Simulation summary

[HISS+SOC] (0 0 1)-oriented monazite-type PbSeO4 surface, film 10.5 angstroms in thickness: calculated band gap = 5.45 eV [observed: bulk PbSeO4 (P21/c): band gap 4.3 eV (powder, diffuse reflectance)]
[mBEEF] TiCoNiCu (space group F-43m), platinum substitutional on nickel, 1 out of 8: density of states within about 0.4 eV of the Fermi level = 0.527 states/eV per atom
[DFT-PBEsol] SrPtCuAl5 (space group Imm2), neutral aluminum on the platinum site, 32-site supercell, all Δμ = 0 relative to the elemental phases: formation energy = 2.92 eV
[HLE17] Be3Zn3SeTe5 (space group P3m1): calculated widest gap near the Fermi level = 1.802 eV, calculated gap between filled and empty levels = 1.802 eV
[BEEF-vdW] (0 1 0)-oriented ordered Cd0.5Zn0.5O surface (space group Cmc2_1), film 6.3 angstroms in thickness: ionization potential = 5.62 eV
[DFT-PBEsol] Y2PtSi (space group P21/m), (001) surface, 14.6 Å film: density of states within about 0.2 eV of the Fermi level = 0.465 states/eV per atom
[MS-PBEl] LaPdCd (space group P31m), lithium substitutional on palladium (next to 3 Cd and 6 La), 1 out of 9 (remark: doubtful: it includes the strain energy of another functional's geometry): substitution energy = 1.74 eV
[HSE06+D3(BJ)] InGa5Te4S2 (space group Cm): calculated widest gap near the Fermi level = 1.442 eV, calculated gap between filled and empty levels = 1.442 eV
[rVV10] PtTe (space group R-3m), phosphorus substitutional on tellurium, 1 out of 26: density of states within about 0.4 eV of the Fermi level = 0.486 states/eV per atom
[DFT-r2SCAN] Th2NAsO (space group P3m1), neutral vacancy on the nitrogen sublattice, 30-site supercell: net spin moment of the cell = 1.005 μB, largest spin moment on one atom = 0.070 μB
[HSE03] Sr2CaNbO6 (space group P21/c), neutral Nb vacancy, 40-atom cell: density of states within about 0.4 eV of the Fermi level = 0.123 states/eV per atom
[TM] (0 0 1)-oriented Ta2WC3 surface (space group I4/mmm), film 19.8 angstroms in thickness: density of states within about 0.2 eV of the Fermi level = 0.367 states/eV per atom
[BEEF-vdW] (1 1 0)-oriented MoNi2Zn surface (space group P4/mmm), film 7.4 angstroms in thickness (remark: doubtful: it includes the strain energy of another functional's geometry): surface energy = 2.10 J/m2
[DFT-r2SCAN] Nb8RhCo2Sb4 (space group I-42m), neutral vacancy on the antimony sublattice, 30-site supercell, all Δμ = 0 relative to the elemental phases: formation energy = 2.19 eV
[r²SCAN+SOC] Zr5Pb3As (space group P63/mcm): density of states within about 0.4 eV of the Fermi level = 0.488 states/eV per atom
[GW (G0W0@r²SCAN)] Al2TeSe4 (space group I4/m): calculated widest gap near the Fermi level = 2.514 eV, calculated gap between filled and empty levels = 2.514 eV